Computed values

Within the study of doping limits (r²SCAN, against HSE06's band edges), orthorhombic Ca1 O6 Sr1 Ti2 [Pmc2_1] is found to have a CBM energy minus n-type Fermi-level pinning energy of -0.91 eV.
rhombohedral As1 Hf1 Ni1 [R3m] was studied in r²SCAN, where its V/N equals 15.7 Å³ per atom.
Rh [R3m] was studied in r²SCAN, where its magnetization M equals 0.00 μB per atom.
Within r²SCAN, hexagonal Al3 Ni1 Ta2 [P6_3/mmc] is found to have a V/N of 14.6 Å³ per atom.
Within r²SCAN, Nb6As7 [P-6m2] is found to have a shear elastic modulus of 79 GPa and a Young's modulus of 201 GPa.
orthorhombic Al4 V1 [Cmcm] was studied in r²SCAN, where its volumetric mass density equals 3.56 g/cm3 and its cohesion energy equals 3.98 eV atom⁻¹.
Within r²SCAN+D4, Li3Cu(C6H4O3N)4·4H2O [P1] is found to have a volumetric mass density of 1.75 g/cm3 and an energy above the convex hull of competing phases of 277 meV/atom.
Within r²SCAN+U, monoclinic HgMoO4 (mercuric molybdate) [C2/c] is found to have a compression modulus of 72 GPa.
hexagonal ordered YTe0.5Se0.5 [P6_3/mmc] was studied in r²SCAN+rVV10, where its shear elastic modulus equals 41 GPa and its Young's modulus equals 105 GPa.
tetragonal B2 Be1 Si1 [P4_2/mmc] was studied in r²SCAN, where its E_f equals 0.42 eV atom⁻¹.
Within r²SCAN, a neutral Cu vacancy in NiCu5Al4 [R-3m] is found to have a net magnetic moment of the vacancy supercell relative to the pristine supercell of 0.00 μB.
Within r²SCAN+rVV10, In25Se24 [Cm] is found to have a magnetization M of 0.00 μB per atom.
monoclinic MgNb2O6 (magnesium metaniobate) [C2/c] was studied in HSE, where its calculated E_gap equals 3.73 eV. In the lab, MgNb2O6 (Pbcn) shows an optical gap of 4.2 eV (single crystal, 15 K, optical absorption edge).
Within r²SCAN, a dilute O solute in Sc3Hf3C5 [C2/m] is found to have a heat of solution of oxygen on the carbon sublattice of -8.05 eV, a ΔH_sol(O on C site) at saturation of -1.20 eV and an O_C defect relaxation volume ΔV_rel of -6.7 Å^3.
Ti2TcSi2 [P4/mbm] was studied in r²SCAN, where its magnetization M equals 0.00 μB per atom.
NaCrV4O12 [P-1] was studied in r²SCAN+U, where its magnetization M equals 0.00 μB per atom.
Within r²SCAN, orthorhombic B3 Be1 W3 [Cmcm] is found to have an E_f of -0.36 eV atom⁻¹.
rhombohedral Al7 As13 Bi1 Ga7 [R3] was studied in r²SCANh, where its E_f equals -0.52 eV atom⁻¹.
Within r²SCAN+rVV10, tetragonal Ag2 Hg1 S4 Sn1 [I-4] is found to have a compression modulus of 60 GPa.
Within r²SCAN+rVV10, the (151) surface of orthorhombic Pt2 Rh1 [Cmcm] is found to have a surface energy of 2.46 J/m2.
Within r²SCAN, triclinic S16 V13 [P-1] is found to have a shear elastic modulus of 63 GPa and a Young's modulus of 151 GPa.
Within r²SCAN+rVV10, orthorhombic ordered GeTe0.5Se0.5 [Pmc2_1] is found to have a compression modulus of 27 GPa. Experimentally, GeTe0.5Se0.5 (alloy, R3m) has a bulk modulus of 43 GPa (synchrotron powder XRD in a diamond anvil cell).
Within r²SCAN, the (001) surface of orthorhombic Al9 Ir3 Y2 [Cmcm] is found to have a surface energy of 1.81 J/m2.
monoclinic O7 Si2 Ti2 [C2/m] was studied in r²SCANh, where its E_f equals -3.13 eV atom⁻¹.